Simulation summary

| Formula | Symmetry | Method | Remark | Maximum zone-center phonon frequency (no LO-TO splitting) [1/cm] | measured |
|---|---|---|---|---|---|
| LiI | Fm-3m | vdW-DF-cx | without LO-TO splitting | 167 | LiI (Fm-3m): highest zone-centre phonon 144 cm⁻¹ (film, far-infrared transmission) |